DFT results

PBEsol run on InAl₃P₄ [Amm2, no. 38] finished: calculated band gap Eg = 1.27 eV
r2SCAN+rVV10 run on Zr2NiS4 [Cm] finished: calculated band gap Eg = 0.15 eV
LDA run on germania [I-42d, no. 122] finished: calculated band gap Eg = 3.79 eV; vs experiment: GeO2 (rutile, P42/mnm): band gap = 4.6 eV (single crystal, spectroscopic ellipsometry)
r2SCANh run on MgCdS₂ [P3m1, no. 156] finished: calculated band gap Eg = 3.08 eV